Computed values

Within DFT-LDA, S_Te in rhombohedral Y8GeTe3Se3 (#166) (1 in 6) is found to have a density of states within about 0.4 eV of the Fermi level of 0.468 states/eV per atom.

tetragonal HgMoNi2 (#123) was studied in PET-OMat-S (machine-learned potential), where its bulk modulus equals 164 GPa.

Within PBEsol+DMFT, a (001) slab of Ba2CuP2O8 (about 13 Å thick, with S for the outermost O) is found to have a largest lasting moment of a d shell in the paramagnet of 0.883 μB and a largest instantaneous moment of a d shell of 0.954 μB.

orthorhombic Na2PtSe2 (#36) was studied in GGA-PBEsol, where its volume equals 22.3 Å³ per atom.

Within r²SCAN, Y substituting for Nb in Sr2AlNbO6 (Fm-3m) (1 in 4) (remark: doubtful) is found to have a net spin moment of the cell of 1.999 μB.

tetragonal Sc4Zn (#139) was studied in GGA-PBEsol, where its density of states within about 0.2 eV of the Fermi level equals 1.471 states/eV per atom, its shear modulus (Hill average) equals 33.32 GPa, its Young's modulus (Hill average) equals 84.55 GPa, its elastic constant C11 equals 98.80 GPa, its elastic constant C12 equals 35.89 GPa and its elastic constant C13 equals 48.75 GPa.

the monoclinic Ba3WO6(010) surface (#12) (9.1 Å film) was studied in r²SCAN, where its electron affinity equals 2.53 eV.

tetragonal La2Pd3IrSn4 (#115) was studied in HSE, where its density of states within about 0.4 eV of the Fermi level equals 0.455 states/eV per atom.

P substituting for N (next to 1 Y and 5 Zr) in YZr2N3 (I4/mmm) (1 in 15) was studied in MACE-MPA-0 (machine-learned potential), where its substitution energy equals 1.52 eV.

S_O (next to 1 Ga and 2 Ta) in orthorhombic GaTaO4 (#65) (1 in 16) was studied in WC (remark: doubtful: it includes the strain energy of another functional's geometry), where its substitution energy equals 4.20 eV.

Fe_Ir in cubic RuIr3 (#221) (1 in 24) was studied in r²SCAN, where its density of states within about 0.4 eV of the Fermi level equals 0.854 states/eV per atom, its spin polarisation near the Fermi level equals -0.90 % and its largest spin moment on one atom equals 3.158 μB.

Within WC, neutral H_i in vacancy-ordered double perovskite Rb2ZrCl6 (36-atom cell) is found to have a net spin moment of the cell of 1 μB and a largest spin moment on one atom of 0.345 μB.

Si_Ge in a sheet of TaGeTe4 (1 in 6) was studied in r²SCAN (remark: doubtful: the cells may differ in a second way, such as a distortion that only some of them made, so their differences needn't come from the stated change), where its substitution energy equals -0.01 eV.

The (11-20) surface of Ca4In3 (R-3) (14.5 Å film) was studied in DFT-LDA, where its work function equals 2.34 eV.

Within GGA-PBEsol, a (110) slab of Ti6C5 (about 9 Å thick, with Zr for the outermost Ti) is found to have a density of states within about 0.2 eV of the Fermi level of 0.429 states/eV per atom.

Within HSE, the (100) surface of BaMgBiF (P4/nmm) (9.3 Å film) is found to have a calculated band gap of 1.24 eV. When bulk BaMgBiF (LaOAgS-type (1111) tetragonal, P4/nmm) is measured, the band gap is 0.9 eV (powder, diffuse reflectance).

Within r²SCAN, the tetragonal Ti4CSb2(001) surface (#139) (14.0 Å film) is found to have a surface energy of 0.70 J/m².

Within r2SCAN+rVV10, the tetragonal In4AlAs5(100) surface (#82) (19.0 Å film) is found to have an electron affinity of 3.79 eV.

Within AM05, trigonal Ru3IrCo3 (#156) (remark: doubtful: it includes the strain energy of another functional's geometry) is found to have an energy of formation of 0.10 eV per atom.

The (110) surface of Nb4Mo3Cr (P4/mmm) (6.7 Å film) was studied in r²SCAN (remark: doubtful), where its density of states within about 0.2 eV of the Fermi level equals 0.971 states/eV per atom and its spin polarisation near the Fermi level equals 6.93 %.

Mo_V in tetragonal BaV2P2 (#139) (1 in 10) was studied in AM05 (remark: doubtful: it includes the strain energy of another functional's geometry), where its substitution energy equals 0.35 eV.

Within HSE, monoclinic ScAg3AsPO8 (#8) (remark: doubtful: the cell and its end members may not have kept one structure) is found to have an energy of mixing from ScAg3As2O8 and ScAg3P2O8 in the C2/m structure of 3.957 meV/atom.

Within PET-OMat-S (machine-learned potential), Ni8Zn5HgGe2 (Cmmm) is found to have an energy of formation of -0.15 eV per atom.

the tetragonal LaTiAlGe2(100) surface (#119) (10.2 Å film) was studied in DFT-LDA (remark: doubtful: it includes the strain energy of another functional's geometry), where its surface energy equals 1.61 J/m².

Within GGA-PBEsol, cubic VPd3 (#221) is found to have an elastic constant C12 of 170.0 GPa, an elastic constant C44 of 127.5 GPa, a largest spin moment on one atom of 1.340 μB, a Poisson's ratio (Hill average) of 0.303, a longitudinal speed of sound in a polycrystal of 5.585 km/s and a transverse speed of sound in a polycrystal of 2.967 km/s. Experimentally, VPd3 (I4/mmm) has a longitudinal speed of sound of 5.137 km/s (polycrystal, ultrasonic) and a transverse speed of sound of 2.66 km/s (by ultrasonic measurement, on a polycrystal).

MgZnHfO4 (Cm) was studied in MACE-MPA-0 (machine-learned potential), where its shear modulus (Hill average) equals 53.48 GPa, its Young's modulus (Hill average) equals 142.8 GPa, its highest zone-centre vibration of the computed cell equals 693.7 cm⁻¹, its energy of mixing from Zn2HfO4 and Mg2HfO4 in the C2/m structure equals 1.594 meV/atom, its Poisson's ratio (Hill average) equals 0.335 and its longitudinal speed of sound in a polycrystal equals 6.011 km/s.

Within vdW-DF-cx, a 2D form of SnGeSe2 is found to have an ionization potential of 4.33 eV.

Neutral v_O (3-fold site) in orthorhombic BiVO4 (#52) (48-atom cell, from the pure elements) was studied in r²SCAN, where its defect formation energy equals 3.77 eV.

Neutral Nb_Fe in tetragonal Nb4FeP (#124) (24-atom cell) was studied in v2-sregTM, where its density of states within about 0.4 eV of the Fermi level equals 0.997 states/eV per atom.

Within rev-vdW-DF2, the tetragonal Sr4Ag(001) surface (#87) (6.0 Å film) is found to have a work function of 2.74 eV.

cubic NiAl2O4 (#227) was studied in rigid-ion Morse (force field), where its shear modulus (Hill average) equals 82.76 GPa, its Young's modulus (Hill average) equals 221.0 GPa, its elastic constant C11 equals 283.6 GPa, its elastic constant C12 equals 193.1 GPa, its elastic constant C44 equals 123.8 GPa and its Poisson's ratio (Hill average) equals 0.335.

Neutral V_In in trigonal La3Pt2NiIn3 (#157) (27-atom cell) was studied in HSE (remark: doubtful: the average over energy may be far from the value at the Fermi level itself, and can even change the other way), where its density of states within about 0.4 eV of the Fermi level equals 0.552 states/eV per atom.